According to HSE06, Cu₃NbS₃Se (R3m) has a calculated direct gap Eg,dir of 3.043 eV. According to r²SCAN, MgC2 (P42/mnm) (+1% biaxial strain in the (001) plane, other dimensions held) has a calculated direct gap Eg,dir of 3.329 eV. According to HSEsol, FrCs₃Br₄ (Cmmm) has a calculated direct gap Eg,dir of 5.304 eV. At the r²SCAN level, HgZn3SeTe3 (Pmm2) (+3.38% shear strain between [100] and [010]) shows a calculated direct gap Eg,dir of 0.802 eV. At the CAM-B3LYP level, TlInCl₂F₄ (C2/m) shows a calculated direct gap Eg,dir of 5.505 eV. At the HSE06 level, Ca4SOF4 (C2/m) shows a calculated direct gap Eg,dir of 5.475 eV. At the vdW-DF-C09 level, GaNbO4 (Cmcm) (on the lattice of LuNbO4) shows a calculated direct gap Eg,dir of 2.833 eV. At the HSE06 level, Cd2SSe (I41/amd) (-1.5% biaxial strain in the (001) plane) shows a calculated direct gap Eg,dir of 1.553 eV, a strain-induced change in total energy of 4.309 meV/atom and a mean biaxial stress (tension positive) of -2.206 GPa. At the LDA (VWN) level, CaY₂SnO₆ (R3) shows a calculated direct gap Eg,dir of 3.738 eV. According to GW (G0W0 from r2SCAN), Ti₂Pt₂GeSi (R3m) has a calculated direct gap Eg,dir of 1.806 eV. At the HISS level, ZrS₂ (P6₃mc) (+3% axial strain along [112̄0] at fixed cross-section) shows a calculated direct gap Eg,dir of 2.819 eV. In the lab, Ga2AlN3 (alloy, P63mc) shows a band gap of 4.09 eV (film, photoluminescence peak). According to LC-ωPBE, Ga₂AlN₃ (I4̄m2) (+1.6% axial strain along [110] at fixed cross-section) has a calculated direct gap Eg,dir of 9.109 eV.